Calculated properties

PbZrO₃ (lead zirconium oxide) (Ima2)
functional: DFT (r2SCAN)
calculated energy band gap: 3.30 eV

Na₂SrCaAs₂ (P4/nmm)
functional: r²SCAN+rVV10
formation enthalpy: -1.03 eV/atom

EuMg₂Sb₂ (P3̄m1)
functional: r²SCAN+rVV10
cell volume per atom: 29.1 Å³/atom
observed: volume 29.49 Å³/atom (diffraction)

AlTaN₂ (P6₃/mmc), (101̄0) facet
functional: DFT (r2SCAN)
specific surface energy: 2.54 J m⁻²